Calculated properties

| Formula | Symmetry | System | expt. | Functional | Remark | Result |
|---|---|---|---|---|---|---|
| HfV3Si2C2 | P3m1, #156 | - | - | PET-OMat-S (machine-learned potential) | - | formation enthalpy -0.6 eV atom⁻¹ |
| SiPtO4 | I41md | - | - | PBEsol | doubtful | average electronic part of the relative permittivity 6.546; direction-averaged n(0) 2.558 |
| PbCdSn2S4 | P2/m, #10 | - | - | LDA | - | lowest q = 0 optical phonon frequency ν_opt (minus sign if imaginary) 45.50 1/cm |
| NbAl5 | Cm, #8 | - | - | r2SCAN+D3(BJ)+SOC | - | volume per atom 16 Å3/atom |
| AgInSnTe4 | I-4, #82 | - | - | r2SCAN | - | orientationally averaged effective hole mass (harmonic average) 0.225 m_e |
| β-V2O5 | - | (001) plane strained biaxially by +2.4% | - | SCAN+rVV10 | - | strain-induced change in total energy 10.40 meV per atom; half-trace of the in-plane stress tensor (compression negative) 5.934 GPa |
| ScBiSb2Te6 | R3m, #160 | - | - | optB86b-vdW | doubtful: it includes the strain energy of another functional's geometry | formation enthalpy -0.4 eV atom⁻¹ |
| KAuSe2 | P4/mbm, #127 | (100) plane strained biaxially by -2% | - | HISS | - | theoretical bandgap 2.1 eV |
| Sr4Bi2O | I4/mmm, #139 | - | - | r2SCAN+rVV10 | - | volume per atom 31 Å3/atom |
| MgCuO2 | Cmme, #67 | uniaxial strain ε = -1.5% along [010] | - | PBEsol | - | lowest q = 0 optical phonon frequency ν_opt (minus sign if imaginary) 135.4 1/cm |
| TaGa | P2_1/m, #11 | - | - | r2SCAN | - | density of electronic states g(E) within roughly 0.4 eV on either side of the Fermi level 0.245 states/eV per atom |
| TaAs | P-62m, #189 | - | - | PBEsol | - | density of electronic states g(E) within roughly 0.2 eV on either side of the Fermi level 0.439 states/eV per atom |
| Ga4N3As | P3m1, #156 | uniaxial strain ε = +1.5% along [1-100] | - | HSE06 | - | volume per atom 14 Å3/atom |
| CrTiAs2 | P-3m1 | - | - | optPBE-vdW | - | density of electronic states g(E) within roughly 0.4 eV on either side of the Fermi level 0.648 states/eV per atom; largest on-site spin moment 2.591 μB |
| VPd | Pmma, #51 | uniaxial strain ε = +1.5% along [100] | - | MEAM (force field) | - | volume per atom 14 Å3/atom |
| Sc3Se | Cmcm, #63 | - | - | r2SCAN | - | lattice parameter along the a axis 3.617 angstrom; unit-cell edge length b 11.03 angstrom; length of lattice vector c 8.576 angstrom; ρ 4.151 g/cm3; average nearest-neighbour interatomic distance 2.776 angstrom |
| MgLaAg2 | Fm-3m, #225 | - | - | WC | - | volume per atom 23 Å3/atom |
| Si4CGe3 | P3m1 | - | - | r2SCAN | - | formation enthalpy 0.3 eV atom⁻¹ |
| Ac2YTl3Te6 | C2/m | - | - | HSE06 | - | theoretical minimum direct band gap 2.137 eV |
| AlBAs2 | P-4m2, #115 | (100) plane strained biaxially by -3% | - | r2SCAN | - | volume per atom 17 Å3/atom |
| MgGeS3 | R-3, #148 | - | - | HISS | - | theoretical bandgap 2.2 eV |
| KVOBr3Cl | P1, #1 | - | - | rVV10 | - | theoretical bandgap 0.7 eV |
| AgIn | I4_1/amd, #141 | - | - | HSE06 | - | density of electronic states g(E) within roughly 0.2 eV on either side of the Fermi level 0.338 states/eV per atom; Fermi-surface average of vF 10.88 10⁵ m/s |
| Sc4S | R-3m, #166 | - | - | PBEsol | - | bulk modulus 65 GPa |
| AgMnO2 | C2/m, #12 | (100) plane strained biaxially by -2% | - | HISS | not the ground state | volume per atom 12 Å3/atom |
| Ag2BrI3 | Pm, #6 | - | - | TPSS | - | density of electronic states g(E) within roughly 0.4 eV on either side of the Fermi level 0.559 states/eV per atom |
| Ge2SiN4 | Imma, #74 | (001) plane strained biaxially by -2.25% | - | PET-OMAD-S (machine-learned potential) | - | volume per atom 9 Å3/atom |
| berndtite (SnS2) | P-3m1, #164 | - | smallest direct gap 2.88 eV (optical measurement) | B1WC | - | theoretical minimum direct band gap 2.814 eV |
| PbHg4Se5 | I-4m2, #119 | - | - | PET-OMAD-S+D3(BJ) (machine-learned potential) | without LO-TO splitting | top zone-centre optical mode 175 1/cm |
| PdNiSi2 | Pmm2 | - | - | r2SCAN | - | bulk resistivity at room temperature 14 μΩ-cm |
| Cs2NaCdF6 | Fm-3m, #225 | - | - | PET-MAD-S 1.6 (machine-learned potential) | without LO-TO splitting | top zone-centre optical mode 410 1/cm |
| BeZn3Te4 | R3m, #160 | - | - | MACE-MPA-0+D3(BJ) (machine-learned potential) | - | formation enthalpy -0.3 eV atom⁻¹ |